DFT results

At the AM05 level, PbNb2O6 [No. 12] shows a formation enthalpy of -2.41 eV atom⁻¹.
At the HSE06 level, Cu2CdPbSTe3 [No. 8] shows a volume of 28.7 Å3/atom.
According to PBEsol, Na6TePo2 [No. 71] has an average high-frequency dielectric constant of 4.961 and an orientationally averaged refractive index in the long-wavelength limit of 2.227.
Experimentally, unstrained Zr3Au (Pm-3n) has a band gap of 0 eV (a metal, no gap). At the HSE06 level, Zr3Au [No. 123] (on the lattice of Nb3Au) shows a computed band-gap energy of 0.00 eV.
According to MACE-MPA-0 (machine-learned potential), TiAg3Te4 [P-43m] has a bulk elastic modulus of 10 GPa.
At the r2SCAN level, BaNiZnAs2 [No. 119] shows an intrinsic resistivity at 300 K of 56.1 uOhm cm.
At the PET-OMAD-S (machine-learned potential) level, CaMgSbH [No. 129] shows a bulk elastic modulus of 39 GPa.
According to PET-OMat-S (machine-learned potential), PbGe7 [No. 25] has a volume of 26.2 Å3/atom.